AlNbO4 (I41md) / DFT-r2SCAN / volume 10.3 Å³/atom
CdLuF5 (R-3) / PBE0 / calculated E_g^dir 7.26 eV / crystallographic density D_x 6.87 g/cm3 / ΔE vs. competing phases 23 meV/atom
PdGeS3 (C2/m) / rev-vdW-DF2 / magnetic moment 0.00 μB per atom
monoclinic GaTe (C2/m) / DFT-r2SCAN / r2SCAN electron-phonon coupling constant λ at a doping of 0.05 electrons per atom 1.00 / logarithmic average phonon frequency ω_log at a doping of 0.05 electrons per atom in r2SCAN 7.0 meV / anisotropic T_c at a doping of 0.05 electrons per atom (r2SCAN) 5.9 K / r2SCAN superconducting T_c for n-type doping of 0.05 electrons/atom 5.7 K
TiAl2B6 (P6/mmm), (0001) surface / DFT-r2SCAN / surface energy σ 1.39 J m-2
Sn4Ag3SiP6 (I-42m), temperature: 900, bands: hse06, carriers: electrons, doping: 19 / AMSET without the carriers' screening of phonons (r2SCAN's bands fitted to HSE06's, with spin-orbit coupling) / n-type carrier mobility at 900 K computed with AMSET 78 cm²/Vs / AMSET-calculated n-type mobility at 900 K along the axis with the second-highest mobility 75 cm²/Vs / relative contribution of polar optical phonons to electron scattering in the pure crystal at 900 K 95 % / Fröhlich scattering rate for electrons in the pristine material at 900 K 53.9 per ps / electron mobility at n = 10¹⁹ cm⁻³ and 900 K (AMSET) 67 cm²/Vs / electron conductivity σ_n at 900 K (10¹⁹ electrons/cm³, AMSET) 111 S/cm
BaAg2SnTe4 (I222) / r2SCAN+rVV10 / volume 33.5 Å³/atom
Mo2S (P4/nmm) / r2SCAN, from the Fermi surface / mean plasma frequency 4.83 eV
Cu4Co3AlO8 (R-3m) / r2SCAN+U / magnetic moment 0.00 μB per atom
GaCuS2 (Pca21) / DFT-r2SCAN / volume 18.6 Å³/atom; vs experiment: GaCuS2 (I-42d): volume 18.72 Å³/atom (diffraction)
AlZnRb2As2Br (P3m1) / DFT-r2SCAN / formation energy from the elements -0.93 eV atom⁻¹
TcTa3 (P4/mmm), (103)-oriented surface / DFT-r2SCAN / surface energy σ 3.07 J m-2